Calculated properties

MACE-MPA-0 (machine-learned potential) gives L12 Pd3Sn (space group Pm-3m) a volume of 16.7 Å³ per atom. In the lab, it shows a volume of 15.61 Å³/atom (diffraction).

PBE+D4 gives KSe$_{3}$I (space group R3m, No. 160) (remark: doubtful: it includes the strain energy of another functional's geometry) a formation energy of -0.34 eV per atom.

DFT (PBEsol) predicts that Ga$_{2}$AsBi (space group P3m1, No. 156) has a lowest optical phonon at the zone centre (negative if imaginary) of 31.40 cm⁻¹.

rev-vdW-DF2 predicts that PtPdSe$_{2}$S$_{2}$ (space group P2$_{1}$, No. 4) (+3% strain applied along the [100] axis) has an energy relative to the unstrained cell of 8.045 meV/atom and a uniaxial stress, positive in tension of 4.002 GPa.